triclinic H3BO3 [P-1] was studied in r2SCAN+rVV10, where its volume equals 8.7 Å³ per atom. As measured, it has a volume of 9.77 Å³/atom (diffraction). Within r2SCAN, vergasovaite (Cu3MoO5(SO4)) is found to have a volume of 12.1 Å³ per atom. Within r2SCAN+rVV10, C22H32N4O4 [P-1] is found to have a volume of 8.4 Å³ per atom. CdPdTeO6 [P-31c] was studied in r2SCAN, where its volume equals 12.4 Å³ per atom. ordered RhIn0.5Ga0.5 [P4/mmm] was studied in r2SCAN, where its volume equals 15.1 Å³ per atom. Within r2SCAN+rVV10, NaAg3ZrTe4 [P-43m] is found to have a volume of 31.9 Å³ per atom. Within r2SCAN, LaIn2Ge [P4/mmm] is found to have a volume of 25.3 Å³ per atom. Within r2SCAN+U, Mn2O(PO4) [Pnma] is found to have a volume of 11.8 Å³ per atom. Within r2SCAN+U, AgPbPuCl6 [P4_2nm] is found to have a volume of 30.2 Å³ per atom. Sc8OsAg2 [C2/m] was studied in r2SCAN, where its volume equals 21.5 Å³ per atom. Within r2SCAN+rVV10, Ba3Mg2Bi4 [C2/m] is found to have a volume of 36.0 Å³ per atom. Ag5Zn2Al2 [P-1] was studied in r2SCAN, where its volume equals 16.4 Å³ per atom. LiBaYCl6 [P-31c] was studied in r2SCAN+rVV10, where its volume equals 28.6 Å³ per atom. Cs2RbOCl [Cmcm] was studied in r2SCAN+rVV10, where its volume equals 32.5 Å³ per atom. SrEu(OH)2Br2 [Cm] was studied in r2SCAN, where its volume equals 19.2 Å³ per atom. Within r2SCAN+rVV10, EuNb6Cl18 [R-3] is found to have a volume of 25.4 Å³ per atom. MoCr3Ga2C2 [P3m1] was studied in r2SCAN, where its volume equals 12.3 Å³ per atom. SrPdCuSi2 [I-4m2] was studied in r2SCAN, where its volume equals 17.9 Å³ per atom. Cs11K3 [Immm] was studied in r2SCAN, where its volume equals 113.8 Å³ per atom. Cs3CdGe2Br9 [P-3m1] was studied in r2SCAN+rVV10, where its volume equals 33.3 Å³ per atom. Within r2SCAN, Ag7Zn5Sn [Imm2] is found to have a volume of 16.9 Å³ per atom. RaPtPoO6 [P312] was studied in r2SCAN, where its volume equals 16.9 Å³ per atom. Mg2NbCo5B2 [P4/mbm] was studied in r2SCAN, where its volume equals 11.2 Å³ per atom. Within r2SCAN+rVV10, CaSnSe2F [P4/nmm] is found to have a volume of 22.2 Å³ per atom. Within r2SCAN, Ba2Mg3AgGe4 [P-4m2] is found to have a volume of 24.4 Å³ per atom. Within r2SCAN, Ni2AgSn4 [R-3m] is found to have a volume of 19.8 Å³ per atom. RbCuCl3 [C2/c] was studied in r2SCAN+rVV10, where its volume equals 24.7 Å³ per atom. Experiment gives RbCuCl3 (Pbcn) a volume of 25.63 Å³/atom (diffraction). Ba3Al5 [P6_3/mmc] was studied in r2SCAN, where its volume equals 29.3 Å³ per atom. Mn2PtGa [P4/mmm] was studied in r2SCAN, where its volume equals 14.6 Å³ per atom. Within r2SCAN+rVV10, ZnGeSe2 [R3m] is found to have a volume of 23.6 Å³ per atom. NbW5Mo6 [Immm] was studied in r2SCAN, where its volume equals 15.9 Å³ per atom. Sr2NiAsO6 [Fm-3m] was studied in r2SCAN+U, where its volume equals 11.6 Å³ per atom.